Crystal, Space group, Case, experimental value, Theory, Result
tetragonal ordered Ge₀.₂₅Si₀.₇₅, "P-4m2, tetragonal", -, "Ge0.25Si0.75 (alloy, amorphous): thermal conductivity = 0.76 W/(m K) (298 K, sputtered film, out-of-plane), thermal conductivity = 0.76 W/(m K) (film, differential 3-omega)", PET-MAD-S 1.6 (machine-learned potential), mean lattice thermal conductivity at 300 K 84.28 W/(m K); lattice thermal conductivity across the c axis at 300 K 90.59 W/(m K); lattice thermal conductivity along the c axis at 300 K 71.67 W/(m K); mean lattice thermal conductivity at 300 K with a single isotope of each element 94.15 W/(m K)
B2AsSb, R3m, -1.5% uniaxial strain along [0001], -, DFT-LDA, "hole mass (harmonic mean over directions) 0.234 m_e; energy relative to the unstrained cell 3.200 meV/atom; uniaxial stress, positive in tension -4.482 GPa"
SiSn, P-6m2, -2.4% biaxial strain in the (0001) plane, -, GGA-PBEsol, bulk modulus 72 GPa
gamma-TiAl, -, +1% uniaxial deformation along [110], -, RPBE, "density of states within about 0.2 eV of the Fermi level 0.919 states/eV per atom; mean Fermi velocity 3.654 10⁵ m/s; Drude plasma energy (mean over directions) 4.765 eV; resistivity times mean free path, ρλ (mean over directions) 8.995 10⁻¹⁶ Ω m²; energy relative to the unstrained cell 0.606 meV/atom; uniaxial stress, positive in tension 1.227 GPa"
rhombohedral AlBP₂, "R3m, rhombohedral", (11-20)-plane biaxial strain: -1%, -, GGA-PBEsol, volume 15.6 Å³/atom
hexagonal La₂O₃, -, -1.2% uniaxial deformation along [0001], unstrained La2O3 (Ia-3): volume = 18.62 Å³/atom (diffraction), PET-MAD-S 1.6 (machine-learned potential), volume 16.2 Å³/atom
marcasite FeS₂, "Pnnm, orthorhombic", at 5 gigapascals, -, GGA-PBEsol, hole mass (harmonic mean over directions) 0.703 m_e
trigonal CaAlSiH, "P3m1, trigonal", "ε_biax = -3% in the (0001) plane, all other strains zero", -, PBEsol+D3, calculated band gap 0.24 eV
zhangpeishanite (BaFCl), -, at 3 gigapascals, BaFCl (P4/nmm) at ambient pressure: C44 = 20.4 GPa (sound velocities), PET-OMAD-S (machine-learned potential), elastic constant C44 21.17 GPa; Poisson's ratio (Hill average) 0.337; longitudinal speed of sound in a polycrystal 4.253 km/s; transverse speed of sound in a polycrystal 2.110 km/s; elastic Debye temperature 253.9 K
trigonal ordered Cd₀.₅Zn₀.₅Se, "P3m1, trigonal", -, -, PET-OMAD-S (machine-learned potential), energy of formation -0.59 eV/atom
tetragonal In₂GaAlSb₄, "P-42m, tetragonal", -, -, PET-OMAD-S (machine-learned potential), volume 31.6 Å³/atom
tetragonal VZrTi₂N₄, "P4/mmm, tetragonal", -, -, GGA-PBEsol, lowest optical phonon at the zone centre (negative if imaginary) 143.9 cm⁻¹
β-cristobalite SiO₂, "I-42d, tetragonal", (001)-plane biaxial strain: -1%, "unstrained SiO2 (P42/mnm): optical gap = 8.75 eV (single crystal, 290 K, optical absorption threshold)", DFT-LDA, calculated smallest direct gap 5.657 eV
berndtite (SnS₂), "P-3m1, trigonal", (0001)-plane biaxial strain: -1%, "SnS2 (P-3m1): band gap = 2.28 eV (single crystal, p-type, halogen-free vapor transport, 5% excess sulfur)", GW (G0W0 from PBE), calculated band gap 2.05 eV
tetragonal InAl₂N₃, "I-4m2, tetragonal", -, -, GGA-PBEsol, elastic constant C33 233.9 GPa; elastic constant C44 122.5 GPa; Poisson's ratio (Hill average) 0.288; Vickers hardness (empirical estimate) 13.24 GPa; longitudinal speed of sound in a polycrystal 7.771 km/s; transverse speed of sound in a polycrystal 4.239 km/s
cubic diamond (C), -, at 3 gigapascals, "C (diamond, Fd-3m) at ambient pressure: longitudinal speed of sound = 18000 m/s, transverse speed of sound = 12.3 km/s (derived from measured elastic constants), Debye temperature = 2230 K (low-temperature value)", PET-OMAD-S (machine-learned potential), longitudinal speed of sound in a polycrystal 17.30 km/s; transverse speed of sound in a polycrystal 11.54 km/s; elastic Debye temperature 2117 K